DFT results

| crystal | symmetry | case | theory | remark | result | experiment |
|---|---|---|---|---|---|---|
| CoPd | - | (10-10)-oriented film, about 9 Å thick ({211} on the underlying cubic axes), with Pt for the outermost Pd | GGA-PBEsol | - | density of states N(E) averaged over approximately EF ± 0.2 eV 1.306 states/eV per atom; DOS spin polarization near EF -46.76 %; largest local spin magnetic moment μ_spin 1.958 Bohr magnetons | - |
| Cd5S4Te (100) | I-4m2 | 8.5 Å film | HSE12 | - | theoretical band gap 2.13 eV | CdS0.8Te0.2 (alloy, wurtzite, P63mc): optical gap = 2.0 eV (film, direct allowed transition, optical transmission) |
| GaBPSb | P3m1 | - | HSE | - | theoretical largest spacing between adjacent energy levels near the Fermi level 1.280 eV; theoretical energy gap between occupied and unoccupied states 1.280 eV | - |
| Zr2PtGa2 (100) | P4/mbm | 9.7 Å film | HSE | - | electron work function 3.46 eV | - |
| WMoS4 | - | two-dimensional crystal | rSCAN | - | conduction band minimum below the vacuum level 4.18 eV | - |
| MoRu4Al3 | P4/mmm | - | optB88-vdW | - | density of states N(E) averaged over approximately EF ± 0.4 eV 0.443 states/eV per atom | - |
| NbAu2 | P6/mmm | Sb replacing Nb (Sb_Nb), 25% Sb | r2SCAN+SOC | - | density of states N(E) averaged over approximately EF ± 0.4 eV 0.482 states/eV per atom | - |
| gamma-CuMoO4 | P-1 | N replacing O (N_O) (site 6 of 12), 1 in 24 | r2SCAN0 | doubtful | theoretical largest spacing between adjacent energy levels near the Fermi level 1.828 eV | - |
| Ba2CaUO6 (010) | P2_1/c | 9.1 Å film | GGA-PBEsol | - | specific surface energy 1.09 J/m² | - |
| LiCrGe2O6 (001) | C2/c | 5.1 Å film | HSE | - | nearest-neighbor distance averaged over all atoms 1.750 Å; film thickness (nucleus to nucleus) 4.630 Å; separation of the closest pair of atoms 1.678 Å | - |
| Nb2Ni3Al | P63/mmc | - | DFT-LDA | - | density of states N(E) averaged over approximately EF ± 0.4 eV 1.288 states/eV per atom | - |
| PbSnO3 (100) | C2/m | 12.6 Å film | GGA-PBEsol | - | ionization potential (IP) 6.58 eV | - |
| Ruddlesden–Popper K2SrTa2O7 | - | - | DD-RSH-CAM | - | theoretical largest spacing between adjacent energy levels near the Fermi level 4.835 eV; theoretical energy gap between occupied and unoccupied states 4.835 eV | band gap = 3.8 eV (powder, diffuse reflectance) |
| Zr2Ni2GaSb (110) | I-42d | 10.5 Å film | MACE-MPA-0 (machine-learned potential) | - | specific surface energy 1.52 J/m² | - |
| TiPtGa | P63/mmc | Hf substituting for Ti, 1 in 12 | LDA (VWN) | - | density of states N(E) averaged over approximately EF ± 0.4 eV 0.677 states/eV per atom | - |
| HfNb2VC4 (100) | I4/mmm | 11.1 Å film | rev-vdW-DF2 | - | density of states N(E) averaged over approximately EF ± 0.2 eV 0.455 states/eV per atom | - |
| Ti13Co2 | P-1 | neutral Ti-on-Co antisite, 30-atom cell, Ti-rich | r2SCAN+rVV10 | - | E_form 1.23 eV | - |
| MgScRhPt | P-42m | - | GGA-PBEsol | - | volume 15.8 Å³ per atom | - |
| Zr3Ti3N | P1 | - | PET-OMat-S (machine-learned potential) | - | K0 107 GPa | - |
| AuAg2SiSe4 | I-42m | - | BLYP | - | density of states N(E) averaged over approximately EF ± 0.4 eV 0.482 states/eV per atom | - |
| BaIn2Te4 | Cccm | - | GW (G₀W₀@r2SCAN) | - | theoretical largest spacing between adjacent energy levels near the Fermi level 1.923 eV; theoretical energy gap between occupied and unoccupied states 1.923 eV | - |
| RhCu2Al3 | P4/mmm | - | r²SCAN | - | density of states N(E) averaged over approximately EF ± 0.4 eV 0.312 states/eV per atom | - |
| In4Te3S | Fmm2 | - | HSE | - | average distance from S to its 2 nearest neighbors 2.485 Å | - |
| Zr2FeAl3 | R-3m | neutral Al-on-Zr antisite (Al_Zr), 24-atom cell, from the pure elements | HSE | doubtful: it includes the strain energy of another functional's geometry | E_form 0.67 eV | - |